Formula; Symmetry; Functional; Remark; Result; observed
rhombohedral Li2VBiO6; R3; PET-OMAD-S+D3(BJ) (machine-learned potential); -; "arithmetic mean of the Voigt and Reuss shear moduli 44.59 GPa; Young's modulus (Voigt–Reuss–Hill average) 112.9 GPa; second-order elastic constant C11 194.1 GPa; second-order elastic constant C12 89.33 GPa; second-order elastic constant C13 18.76 GPa; second-order elastic constant C33 124.7 GPa"; -
tetragonal Fe2PtNi9; P4/mmm; LDA; -; "density of states N(E) averaged over approximately E_F ± 0.4 eV 1.147 states/eV per atom; spin polarisation in the vicinity of the Fermi level -40.92 %; largest atomic spin magnetic moment 2.664 μB"; -
tetragonal InAlP2; P-4m2; PBE0@PBE; -; calculated bandgap 2.91 eV; Al0.5In0.5P (alloy, F-43m): smallest direct gap = 2.69 eV (film, 5 K)
tetragonal ScNbO4; P-4m2; LAK; doubtful; conduction-band effective mass 0.75 m_e; -